Computed values

the potassium chromium sulfide K$_3$Cr$_{11}$S$_{18}$ (space group C2/m) was studied in r²SCAN, where its G equals 38.3 GPa, its E-modulus equals 94.8 GPa, its Poisson coefficient equals 0.24, its mass per unit volume equals 3.48 g/cm3, its B equals 58.1 GPa and its Ranganathan–Ostoja-Starzewski anisotropy index equals 0.43.

MgO (space group P63mc) was studied in r²SCAN, where its bulk modulus B equals 126 GPa. In the lab, MgO (rock salt, Fm-3m) shows a bulk modulus of 162.8 GPa (single crystal, 300 K, Brillouin light scattering with XRD).